Calculated properties

Within AM05, rocksalt strontium sulfide (+1.6% [111] uniaxial strain, lateral dimensions fixed) is found to have a theoretical VBM–CBM gap of 2.48 eV. In the lab, unstrained SrS (Fm-3m) shows a band gap of 4.32 eV (an indirect gap, at an unstated temperature). Within PET-MAD-S 1.6 (machine-learned potential), cubic LuCu4In (F-43m, No. 216) (+2.4% (001) biaxial strain) (remark: without LO-TO splitting) is found to have a maximum zone-center phonon frequency (no LO-TO splitting) of 269 cm-1. monoclinic Mg3HfZrTiN6 (C2, No. 5) was studied in r²SCAN+D3(BJ)-ATM (remark: doubtful: it includes the strain energy of another functional's geometry), where its ΔE_mix vs. C2/m Mg3HfTi2N6 and C2/m Mg3HfZr2N6 equals 11.31 meV atom⁻¹. Within HISS, monoclinic copper germanium sulfide is found to have a theoretical VBM–CBM gap of 2.02 eV. As measured, it has a band gap of 1.65 eV (powder, 295 K, quantum-efficiency edge). tetragonal BeCd3Se4 (I-42m, No. 121) was studied in PBEsol (remark: without LO-TO splitting), where its maximum zone-center phonon frequency (no LO-TO splitting) equals 459 cm-1. BeZnS2 (P-4m2) (+3% uniaxial strain along [001], other dimensions held) was studied in HSE06, where its theoretical lowest direct bandgap equals 4.297 eV. CsCl-type TiRu was studied in r2SCAN, where its ΔEf equals -0.85 eV/atom. In the lab, it shows a formation enthalpy of -154 kJ/mol (calorimetry). monoclinic ScBiO4 (C2/c, No. 15) (lattice fixed to that of YBiO4) was studied in LDA, where its theoretical VBM–CBM gap equals 0.53 eV.